According to DFT-r2SCAN, Sr4In2PN (Amm2) has a volume of 30.1 Å³/atom.
At the rSCAN level, Ru3Pt (No. 221) shows a volume of 13.9 Å³/atom.
As measured, InN (wurtzite, P63mc) at ambient pressure has a bulk modulus of 140 GPa (300 K, adiabatic, derived from measured elastic constants). According to DFT-r2SCAN, wurtzite InN (No. 186) (under 3 GPa) has a bulk modulus of 154 GPa.
At the PET-MAD-S 1.6 (machine-learned potential) level, B2 NiAl (No. 221) (+1.6% (110) biaxial strain, out-of-plane dimension fixed) shows a lowest optical phonon at the zone centre (negative if imaginary) of 274.6 cm⁻¹.
According to rev-vdW-DF2, Cu6SnSb (No. 25) has a density of states within about 0.2 eV of the Fermi level of 0.244 states/eV per atom.
According to MACE-MPA-0 (machine-learned potential), HfZrSi2O8 (I-4m2) (+3% biaxial strain in the (001) plane) has a volume of 11.7 Å³/atom.
According to MACE-MPA-0 (machine-learned potential), HfGeSi4N8 (No. 6) (under uniaxial strain of +2.25% in the [010] direction) has an energy relative to the unstrained cell of 6.019 meV/atom and a uniaxial stress, positive in tension of 7.080 GPa.
According to DFT-PBEsol, Ti7V (No. 187) (+1% equibiaxial strain in (0001)) has a strain normal to the (0001) plane of -1.077 %.
As measured, HfS2 (P-3m1) has a band gap of 1.96 eV (1T octahedral layered). According to rSCAN, 1T-HfS2 has a calculated band gap of 0.93 eV.
According to DFT-PBE, Mg3Al2S6 (R3) has a mean electron effective mass of 0.30 m_e.
At the DFT-r2SCAN level, NbMoPt6 (No. 187) (under uniaxial strain of -1% in the [0001] direction) shows a volume of 15.4 Å³/atom.
According to HSE06@PBE, Ga5P2As2Sb (No. 8) (-4.5% (001) biaxial strain, out-of-plane dimension fixed) has a calculated smallest direct gap of 1.509 eV.